When CO2 (Pa-3) is measured, the volume is 14.82 Å³/atom (150 K, diffraction). According to r²SCAN+rVV10, CO2 [Pbcn] has a volume of 13.7 Å^3/atom.
According to HSE06, MgAu2SnS4 [P-42m] has a CBM effective mass of 0.13 m_0.
At the LDA level, ordered Ga0.5Al0.5P [P-4m2] (at 2 GPa) shows a directional harmonic mean hole mass ⟨1/m_h*⟩⁻¹ of 0.288 m_0.
At the PBEsol level, Fe2Si [P-3m1] (-0.5% biaxial strain in the (0001) plane) shows an elastic strain energy of 0.977 meV atom⁻¹ and an avg. in-plane stress (+ = tension) of -2.804 GPa.
According to r2SCAN, TaP [Cmcm] (+2% biaxial strain in the (001) plane) has a longest P–neighbour distance in the first coordination sphere of 2.931 Å and a perpendicular strain ε_⊥ along the (001) normal of 0.096 %.
At the r2SCAN level, Y2Mg3Si2 [C2/m] shows a volume of 22.1 Å^3/atom.
At the MACE-MPA-0 (machine-learned potential) level, MnNi5Ga2 [I4/mmm] (remark: not the ground state) shows a ΔH_f of -0.24 eV per atom.
At the rVV10 level, K2PdHg2Cl8 [C2/m] shows a lowest optical phonon frequency at Γ (imaginary shown as negative) of 25.41 cm⁻¹.